Simulation summary

crystal	symmetry	method	result	experiment
Sc5Ga3	C2/m	r²SCAN	formation energy -0.60 eV/atom	Sc5Ga3 (P63/mcm): formation enthalpy -475 kJ/mol (give or take 0.021, by high-temperature direct synthesis calorimetry)
MoZn3 intermetallic	P63/mmc	r²SCAN	colour CIELAB (L*) 75; colour CIELAB (a*) 1; colour CIELAB (b*) 1; colour CIELAB (C*) 2	-
Y4GaTeSe2	P2/m	r2SCAN+rVV10	unscreened plasma energy of free electrons 3.51 eV; least unscreened plasma energy over polarisations 3.07 eV; lowest plasmon 15.96 eV; sunlight absorbed by an opaque piece 57 %; daylight through a 10 nm film 49 %; width of hyperbolic range 0.00 eV	-
manganese gold gallium carbide Mn4AuGaC2	P-6m2	r²SCAN	absorption of a small sphere in water (400 to 700 nm) 14 μm²/μm³; absorption of a small sphere in water (700 to 1350 nm) 4.2 μm²/μm³	-
PrNiSb2	P4/nmm	r²SCAN	interband ε2 (3 eV) 10; interband ε2 (5 eV) 9.2	-
ω-zirconium	-	r²SCAN	bulk modulus 97 GPa	bulk modulus 104 GPa (ultrasonic interferometry at 6.9-10.9 GPa)
K3AgF6	P21/c	r²SCAN	electron effective mass 12.00 m_e	-
Zr4IrCu intermetallic	Cmmm	r²SCAN	mean Bader charge (Ir) -2.27 e; mean Bader charge (Cu) -0.97 e	-
Ag3GeF6	Pnnm	r²SCAN	electrons per atom (filled shells, F 2p) 5.6; band centre from the Fermi level (filled shells, F 2p) -6.00 eV	-
V3Cr2Au intermetallic	P4/mmm	r²SCAN	unscreened plasma energy of free electrons 3.48 eV; least unscreened plasma energy over polarisations 3.08 eV; lowest plasmon 12.93 eV; sunlight absorbed by an opaque piece 42 %; daylight through a 10 nm film 15 %; width of hyperbolic range 0.00 eV	-
neodymium magnesium platinum oxide Nd2MgPtO6	P21/c	r²SCAN	electrons per atom (filled shells, Nd 5d) 1.2; band centre from the valence band top (filled shells, Nd 5d) -3.50 eV; electrons per atom (filled shells, Pt 5d) 7.6; band centre from the valence band top (filled shells, Pt 5d) -3.78 eV; electrons per atom (filled shells, O 2p) 5.0; band centre from the valence band top (filled shells, O 2p) -3.05 eV	-
LaYNi4In2 intermetallic	Pmm2	r²SCAN	interband ε2 (0.5 eV) 75; interband ε2 (0.75 eV) 61; interband ε2 (1 eV) 38; interband ε2 (1.25 eV) 32; interband ε2 (1.5 eV) 25; interband ε2 (2 eV) 17	-